First-principles data

When Co8FeS8 (space group Fm-3m) is calculated with PBE, the mean atomic volume is 13.7 Å3/atom.
When Ge2HfN8Si2Sn (space group P1) is calculated with PBEsol, the mean atomic volume is 11.7 Å3/atom.
When AsGa2In2P3 (space group Cm) is calculated with PET-OMat-S (machine-learned potential), the mean atomic volume is 24.2 Å3/atom.
When GaAl2SbAs2 (space group I-4m2) is calculated with r²SCAN, the mean atomic volume is 25.0 Å3/atom.
Experiment gives SiC (P63mc) a volume of 10.34 Å³/atom (diffraction). We ran PBE on 2H-SiC (space group P63mc) and found that its mean atomic volume is 10.6 Å3/atom.
We ran PET-OMat-S (machine-learned potential) on PbSSeSn (space group R3m) and found that its mean atomic volume is 27.5 Å3/atom.
We ran PET-MAD-S 1.6+D3(BJ) (machine-learned potential) on GeSiSn2 (space group R3m) and found that its mean atomic volume is 27.7 Å3/atom.
When BaGe3 (space group P6_3/mmc) is calculated with PBEsol, the mean atomic volume is 25.0 Å3/atom.
As measured, HfO2 (P21/c) has a volume of 11.53 Å³/atom (diffraction). We ran MACE-MPA-0 (machine-learned potential) on HfO2 (space group Pca2_1) and found that its mean atomic volume is 11.2 Å3/atom.
When Ge3PbSi2 (space group F222) is calculated with PBE, the mean atomic volume is 25.3 Å3/atom.
When vacancy-ordered double perovskite Rb2SnBr6 (space group Fm-3m) is calculated with PBEsol, the mean atomic volume is 33.3 Å3/atom.
We ran MACE-MPA-0 (machine-learned potential) on AsO14P3Si2 (space group P1) and found that its mean atomic volume is 10.1 Å3/atom.
When GaInSe3 (space group R3c) is calculated with PBE, the mean atomic volume is 24.5 Å3/atom.
When AlN3Sc2 (space group P2_1/m) is calculated with LDA, the mean atomic volume is 10.0 Å3/atom.
When Cu2FeNPd (space group P4/mmm) is calculated with SevenNet-l3i5 (machine-learned potential), the mean atomic volume is 11.0 Å3/atom.
We ran MACE-MPA-0 (machine-learned potential) on O4SiSn (space group C222_1) and found that its mean atomic volume is 17.9 Å3/atom.
We ran r²SCAN on Mg3Sn (space group P6_3/mmc) and found that its mean atomic volume is 22.1 Å3/atom.
When KCl (Fm-3m) is measured, the volume is 31.15 Å³/atom (diffraction). When rock-salt KCl (space group Fm-3m) is calculated with PBEsol, the mean atomic volume is 30.1 Å3/atom.
We ran rVV10 on GeSb2SeTe3 (space group R3m) and found that its mean atomic volume is 31.2 Å3/atom.
We ran PBE on AlGa2InP4 (space group Cm) and found that its mean atomic volume is 22.2 Å3/atom.
Experimentally, Al5Mo (P6322) has a volume of 15.43 Å³/atom (diffraction). We ran PBEsol on Al5Mo (space group P6_322) and found that its mean atomic volume is 15.2 Å3/atom.
We ran PET-MAD-S 1.6 (machine-learned potential) on Ge2Sn (space group P-3m1) and found that its mean atomic volume is 27.1 Å3/atom.
In the lab, HgSe (F-43m) shows a volume of 28.07 Å³/atom (diffraction). We ran SevenNet-l3i5 (machine-learned potential) on zinc-blende HgSe (space group F-43m) and found that its mean atomic volume is 30.9 Å3/atom.
When As4GaIn4Sb (space group Imm2) is calculated with LDA, the mean atomic volume is 27.6 Å3/atom.
We ran r²SCAN on MoPb2 (space group P6_222) and found that its mean atomic volume is 22.1 Å3/atom.
When HfS8Sn2Ti (space group C2/m) is calculated with PBEsol, the mean atomic volume is 22.2 Å3/atom.
We ran PET-OMAD-S (machine-learned potential) on In4AlAs5 (space group R3m) and found that its mean atomic volume is 27.1 Å3/atom.
Measurements on Te (P3121) find a volume of 33.94 Å³/atom (diffraction). When Te (space group Pm-3m) is calculated with SevenNet-0 (machine-learned potential), the mean atomic volume is 32.7 Å3/atom.
When S4SnTa (space group P2/m) is calculated with LDA, the mean atomic volume is 20.5 Å3/atom.
When Hf2O8SiSn (space group I-4m2) is calculated with MACE-MPA-0 (machine-learned potential), the mean atomic volume is 12.3 Å3/atom.
Measurements on CdCl2 (R-3m) find a volume of 24.94 Å³/atom (diffraction). When CdCl2 (space group R-3m) is calculated with r2SCAN+D3(BJ), the mean atomic volume is 24.7 Å3/atom.
We ran PBEsol on Al3Ga4O12Sc (space group R3) and found that its mean atomic volume is 9.5 Å3/atom.